1. Ga3Al2P4Sb (R3m), -1.5% (11-20) biaxial strain: LDA calculated band gap 0.00 eV
2. SnSe2 (tin diselenide) (P21/c): HSE06+D3 density 4.570 g/cm³, mean distance to the nearest neighbour 2.539 Å, lattice constant a 6.566 Å, lattice constant b 18.62 Å, lattice constant c 6.703 Å, β of the conventional cell 101.0 °; vs experimental value: SnSe2 (trigonal, P-3m1): density = 6.01 g/cm³
3. CrB-type manganese monoboride: PBEsol volume 8.1 Å³/atom; vs experimental value: MnB (Pnma): volume = 8.59 Å³/atom (300 K, diffraction)
4. IrCo3Ni (Imm2), +2% (010) biaxial strain: r²SCAN net magnetic moment 0.00 μB/atom
5. bcc Fe (Im-3m), spins up-up-down: WC net magnetic moment 0.70 μB/atom; vs experimental value: Fe (Im-3m): saturation moment per atom = 2.22 μB (magnetization)
6. Y2Si2O7 (P21/m), +1% biaxial strain in the (010) plane: r²SCAN volume 13.0 Å³/atom; vs experimental value: unstrained Y2Si2O7 (P21/m): volume = 12.79 Å³/atom (diffraction)
7. Ag4In (R-3m): PBEsol bulk modulus 98 GPa
8. AlB4N5 (I-4), -1.5% strain applied along the [001] axis: DD-r2SCANH calculated smallest direct gap 7.096 eV
9. BeHg3STe3 (Pmm2): r²SCAN density of states within about 0.2 eV of the Fermi level 0.019 states/eV per atom
10. InGaAsSb (P4/mmm): LDA volume 22.4 Å³/atom
11. Hf6CrOsRu4 (Immm): r²SCAN (remark: doubtful) volume 16.9 Å³/atom
12. NbRh2 (I4/mmm): MACE-MPA-0 (machine-learned potential) volume 15.5 Å³/atom
13. Ba2AlBiO6 (Fm-3m): MS2 (remark: doubtful: it includes the strain energy of another functional's geometry) formation energy -2.43 eV/atom
14. PtSnSe3 (P-1), ordered, space group P-1: HSE06 calculated band gap 0.39 eV
15. Rh7Al (Fm-3m): PBEsol Poisson's ratio (Hill average) 0.265, longitudinal speed of sound in a polycrystal 6.440 km/s, transverse speed of sound in a polycrystal 3.640 km/s, elastic Debye temperature 506.7 K
16. MgCdZn4O6 (P3): LDA (remark: doubtful: it includes the strain energy of another functional's geometry) formation energy -1.80 eV/atom
17. TiNb3SSe7 (P3m1): HSE06+D3(BJ) density of states within about 0.4 eV of the Fermi level 0.416 states/eV per atom
18. WVS2Se2 (P-6m2): rVV10 bulk modulus 52 GPa
19. Hf4Se7Te (P3m1): HSE06+D3(BJ) formation energy -1.46 eV/atom
20. In3TlAl2Sb6 (Pmm2): PET-MAD-S 1.6 (machine-learned potential) (remark: without LO-TO splitting) highest zone-center phonon frequency 304 cm-1
21. AsOF (P21), P1 before optimization: rev-vdW-DF2 shortest distance from As to another atom 1.809 Å
22. AgI4 (C2/m): HSE06+D3(BJ) (remark: doubtful: the average over energy may be far from the value at the Fermi level itself, and can even change the other way) density of states within about 0.2 eV of the Fermi level 0.333 states/eV per atom
23. CuRu4Ni3 (P2/m): HSE06 density of states within about 0.2 eV of the Fermi level 0.831 states/eV per atom, shear modulus (Hill average) 116.6 GPa, Young's modulus (Hill average) 303.8 GPa, Poisson's ratio (Hill average) 0.303, longitudinal speed of sound in a polycrystal 6.144 km/s, transverse speed of sound in a polycrystal 3.265 km/s
24. Ga2Se2Te (I41md): MACE-MPA-0 (machine-learned potential) volume 30.0 Å³/atom; vs experimental value: volume = 28.26 Å³/atom (diffraction)
25. Ba2BiNbO6 (I4/m): TASK mean electron effective mass 0.65 m_e
26. Bi2O2Te (bismuth oxytelluride) (I4/mmm): r²SCAN volume 20.4 Å³/atom
27. PbCdSn2S4 (Imma), on the lattice of PbCdSn2Se4: HSE06 calculated band gap 0.38 eV
28. CoPtNi2Si5 (Imm2), +3% biaxial strain in the (001) plane: r²SCAN lattice constant a 3.892 Å, lattice constant b 3.902 Å, lattice constant c 16.06 Å, density 6.970 g/cm³, mean distance to the nearest neighbour 2.315 Å, shortest distance from Pt to its first shell of neighbours 2.480 Å
29. SiGe (P-6m2), -0.75% (10-10) biaxial strain: GLLB-SC calculated smallest direct gap 0.995 eV
30. Hf2TiMoN2 (Amm2): AM05 density of states within about 0.2 eV of the Fermi level 0.538 states/eV per atom
31. CaAuCd3 (I4mm): HSE06 calculated band gap 0.00 eV
32. AlGaS2Se (Cmc21): DD-r2SCANH calculated band gap 3.62 eV